According to DFT-HSE06, Ga substituting for Ge (site 4 of 6) in Ge<sub>5</sub>Si (space group C2, #5) (site fraction 1/40) has a calculated widest gap in the density of states around E<sub>F</sub> of 1.008 eV and a calculated HOMO-LUMO gap of 0.000 eV.

At the DFT-r2SCAN level, Se substituting for Te in MnTe (space group I-4m2, #119) (site fraction 1/16) shows a calculated widest gap in the density of states around E<sub>F</sub> of 2.001 eV and a calculated HOMO-LUMO gap of 2.001 eV. In experiments on undoped MnTe (P63/mmc), the band gap is 1.27 eV.

At the DFT-HSE06 level, Rh substituting for W in SrWO4 (space group C2/c) (1 in 4) (remark: doubtful) shows a calculated widest gap in the density of states around E<sub>F</sub> of 1.681 eV.

According to PBEsol+D3, Se substituting for O in corundum-type Ga<sub>2</sub>O<sub>3</sub> (site fraction 1/24) has a calculated widest gap in the density of states around E<sub>F</sub> of 1.673 eV and a calculated HOMO-LUMO gap of 1.673 eV. As measured, undoped Ga2O3 (α, corundum, R-3c) has a band gap of 5.1 eV.

At the DFT-PBEsol level, Cu substituting for Cd in AgCd2GaS4 (space group Pmn21) (1 in 8) shows a calculated widest gap in the density of states around E<sub>F</sub> of 0.916 eV and a calculated HOMO-LUMO gap of 0.000 eV. In the lab, undoped AgCd2GaS4 (orthorhombic, Pmn21) shows an optical gap of 2.15 eV (300 K).

At the DFT (LDA) level, Al<sub>5</sub>GaP<sub>3</sub>As<sub>3</sub> (space group Pmm2, #25) shows a calculated widest gap in the density of states around E<sub>F</sub> of 1.248 eV and a calculated HOMO-LUMO gap of 1.248 eV.

At the DFT (LDA) level, ordered Ga<sub>0.625</sub>Al<sub>0.375</sub>P (space group Cm, #8) shows a calculated widest gap in the density of states around E<sub>F</sub> of 1.468 eV and a calculated HOMO-LUMO gap of 1.468 eV.

According to DFT-HSE06, a neutral Ni interstitial in Rb2NiBr4Cl2 (space group I4/mmm) (36-atom cell) (remark: doubtful: the moment doesn't fit the electron count, so bands are partly filled on this k-mesh) has a calculated widest gap in the density of states around E<sub>F</sub> of 0.394 eV, a calculated HOMO-LUMO gap of 0.000 eV, a net spin magnetic moment per cell of 0.500 μB and a largest local magnetic moment (spin contribution) of 1.445 μB.